DFT results

Compound; Space group; Theory; Result; experiment
stillwellite-type BCaO5P; -; DFT-r2SCAN; mean electronic permittivity 2.79; -
AsBi3S6; #11; r²SCAN+rVV10 and r²SCAN; mean electronic permittivity 11.24; -
orthorhombic Ru2Si3; -; DFT-r2SCAN; mean electronic permittivity 18.67; -
PdGeS; Pca21; DFT-r2SCAN; mean electronic permittivity 21.97; -
O12P3SbTi; #161; DFT-r2SCAN; mean electronic permittivity 3.09; -
Bi2SSe2; #166; r²SCAN+rVV10 and r²SCAN; mean electronic permittivity 14.18; -
Bi2O2Te; I4/mmm; DFT-r2SCAN; mean electronic permittivity 13.36; -
AgIn2O6Sb; #146; DFT-r2SCAN; mean electronic permittivity 4.66; -
CdI2-type HfS2; -; DFT-r2SCAN; "mean electronic permittivity 7.50; mean static permittivity 24.1; mean polar phonon 36 meV; mean phonon 27 meV"; electronic permittivity = 6.2 (in the basal plane), static permittivity = 23.1 (CdI2 type, in the basal plane, 298 K, infrared reflectance)
Al3C3Y; #194; DFT-r2SCAN; mean electronic permittivity 10.14; -
rhombohedral S2W; -; DFT-r2SCAN; "mean electronic permittivity 10.70; mean static permittivity 10.7; mean polar phonon 47 meV; mean phonon 35 meV"; electronic permittivity = 6.8 (3R, along c, 77 K, derived from reflectance at 0.83 um, liquid-nitrogen temperature)
AgCuIn2Te4; #82; r²SCAN+rVV10 and r²SCAN; mean electronic permittivity 11.03; -
F2O6P2Ti; #164; r²SCAN+rVV10 and r²SCAN; mean electronic permittivity 3.19; -
AsS2Sb2; #12; DFT-r2SCAN; "mean electronic permittivity 14.70; mean static permittivity 81.9; mean polar phonon 16 meV; mean phonon 20 meV"; -
Ga2Se5; #12; r²SCAN+rVV10 and r²SCAN; mean electronic permittivity 8.96; -
M'-type O4TaY; -; DFT-r2SCAN; "mean electronic permittivity 4.30; mean static permittivity 15.6; mean polar phonon 74 meV; mean phonon 46 meV"; -
ordered In0.75Al0.25Sb; #215; r²SCAN+rVV10 and r²SCAN; mean electronic permittivity 13.34; -
BaCaSb2Zn; #36; r²SCAN+rVV10 and r²SCAN; mean electronic permittivity 11.10; -
weberite-type La3TaO7; Cmcm; DFT-r2SCAN; mean electronic permittivity 4.48; -
orthorhombic Ca2Si; -; DFT-r2SCAN; mean electronic permittivity 12.61; -
LaYV2O8; I-4m2; DFT-r2SCAN; "mean electronic permittivity 4.00; mean static permittivity 11.7; mean polar phonon 61 meV; mean phonon 47 meV"; -
As2SSe2; #160; r²SCAN+rVV10 and r²SCAN; mean electronic permittivity 24.58; -
Ag2GeTe3; Cmc21; r²SCAN+rVV10 and r²SCAN; mean electronic permittivity 13.60; -
BaGaNdO7Zn3; #186; DFT-r2SCAN; mean electronic permittivity 3.81; -
Cu2O2Sr; #141; DFT-r2SCAN; "mean electronic permittivity 5.60; mean static permittivity 13.8; mean polar phonon 30 meV; mean phonon 31 meV"; -
Pd3P2S8; P-3m1; DFT-r2SCAN; "mean electronic permittivity 6.40; mean static permittivity 7.3; mean polar phonon 46 meV; mean phonon 33 meV"; -
O4RhV; #109; DFT-r2SCAN; mean electronic permittivity 15.58; -
Cs3H5Mg; #140; DFT-r2SCAN; "mean electronic permittivity 2.90; mean static permittivity 8.7; mean polar phonon 63 meV; mean phonon 52 meV"; -
Ge2TeSe; R-3m; DFT-r2SCAN; mean electronic permittivity 60.45; -
Ba4Ti3O10; I4/mmm; DFT-r2SCAN; mean electronic permittivity 5.36; -
ReSTe; #216; DFT-r2SCAN; mean electronic permittivity 15.30; -
LaBi5O9; Cm; r²SCAN+rVV10 and r²SCAN; mean electronic permittivity 5.90; -